Simulation summary

When Sc$_4$P$_3$Se (Pm$\bar{3}$m) is calculated with BEEF-vdW, the ΔH$_f$ is -1.55 eV per atom.
When ZrTiPt$_2$Si$_2$ (P$\bar{4}$m2) is calculated with PBEsol, the ΔH$_f$ is -1.01 eV per atom.
We ran PET-OMAD-S+D3(BJ) (machine-learned potential) on In$_3$Al$_2$As$_2$Sb$_3$ (Imm2) and found that its ΔH$_f$ is -0.06 eV per atom.
We ran vdW-DF3-opt1 on HfAuSn (F-43m) and found that its ΔH$_f$ is -0.26 eV per atom.
When SbBN2 (P-4m2) is calculated with LDA (remark: doubtful: it relaxed to a cell whose proportions differ from the given one's by over 8%), the ΔH$_f$ is 0.11 eV per atom.
We ran LDA on SnSe$_2$ (P6$_3$/mmc) and found that its ΔH$_f$ is -0.19 eV per atom. Experiment gives SnSe2 (P-3m1) a formation enthalpy of -124.7 kJ/mol (298 K).
We ran optB88-vdW on Mg4IrCuSn2 (P-6m2) (remark: doubtful: it includes the strain energy of another functional's geometry) and found that its ΔH$_f$ is -0.17 eV per atom.
We ran HSE06 on LiAgGeO$_3$ (P2$_1$2$_1$2$_1$) and found that its ΔH$_f$ is -1.42 eV per atom.
When ZnLaScCd (F$\bar{4}$3m) is calculated with HSE06, the ΔH$_f$ is -0.30 eV per atom.
We ran GAM on SrPdPt$_2$O$_6$ (Cmmm) and found that its ΔH$_f$ is -0.75 eV per atom.
We ran PBEsol on CaAgP (P6$_3$/mmc) and found that its ΔH$_f$ is -0.78 eV per atom.
When CsKRb$_2$Te$_2$ (P$\bar{3}$m1) is calculated with LDA, the ΔH$_f$ is -1.02 eV per atom.
We ran PBEsol on BiScF$_6$ (R$\bar{3}$) and found that its ΔH$_f$ is -3.16 eV per atom.
We ran HSE06 on MgHfIrRh (F$\bar{4}$3m) and found that its ΔH$_f$ is -1.03 eV per atom.
When V$_2$AlC (R3m) is calculated with rVV10, the ΔH$_f$ is -0.48 eV per atom. As measured, V2AlC (P63/mmc) has a formation enthalpy of -188.3 kJ/mol (298 K, from measured equilibrium temperature).
When Tl$_2$PtBr$_5$Cl (I4mm) is calculated with LDA (remark: doubtful: it includes the strain energy of another functional's geometry), the ΔH$_f$ is -0.83 eV per atom.
When SrSnF6 (P312) is calculated with r2SCAN, the ΔH$_f$ is -3.32 eV per atom.
When ScVB$_4$ (P6/mmm) is calculated with PET-MAD-S 1.6 (machine-learned potential), the ΔH$_f$ is -0.89 eV per atom.
We ran r²SCAN+D3(BJ) on ZrPb2S3Se3 (P3m1) and found that its ΔH$_f$ is -0.69 eV per atom.
We ran PET-OMAD-S (machine-learned potential) on Sc$_2$In$_2$AlN$_5$ (R$\bar{3}$m) and found that its ΔH$_f$ is -0.97 eV per atom.
We ran vdW-DF3-opt2 on ordered Rb$_2$Te$_{0.5}$Se$_{0.5}$ (P4/mmm) and found that its ΔH$_f$ is -1.08 eV per atom.
When In$_2$GaAs$_3$ (P3m1) is calculated with LDA, the ΔH$_f$ is -0.22 eV per atom.
We ran LDA on CsLiGeF$_6$ (P312) (remark: doubtful: it includes the strain energy of another functional's geometry) and found that its ΔH$_f$ is -2.95 eV per atom.
When Sr$_2$OPo (P4/nmm) is calculated with GAM, the ΔH$_f$ is -1.76 eV per atom.